Calculated properties

- TlAcSe2 (Amm2): HSEsol formation enthalpy -1.5 eV/atom
- CoNiF6 (R-3, #148), element: Li: r²SCAN+U average lithium insertion voltage 6.02 V, theoretical specific capacity for lithium insertion 112 mAh/g
- K5RbO3 (P4/nmm, #129): HSE calculated bandgap energy 3.1 eV
- CrSi2-type Sn2Hf: r²SCAN volume 22 Å^3/atom
- BiLiCl4 (I41/a, #88): r²SCAN modulus of rigidity 10 GPa, Young's modulus E 28 GPa
- AlInP2 (P1, #1): a fit to the RPA's screening (on r²SCAN's bands) screening parameter 1.20 Å⁻¹
- IrSBr (R-3, #148): r²SCAN+rVV10 formation enthalpy -0.4 eV/atom
- cubic ZnIn2S4 (Fd-3m): r²SCAN volume 22 Å^3/atom; vs observed: volume = 21.21 Å³/atom (diffraction)
- Mn2SrBaO6 (P-6m2, #187): r²SCAN+U density 5.47 g cm⁻³, energy above the lowest-energy combination of other phases 38 meV per atom
- Os2Co2EuB4 (P-4, #81): GGA-PBE net magnetization 0.0 μB per atom
- NbRhO4 (Cmmm, #65): HSE calculated bandgap energy 0.8 eV
- AgYTe2 (P3m1): HSE calculated smallest direct gap 2.41 eV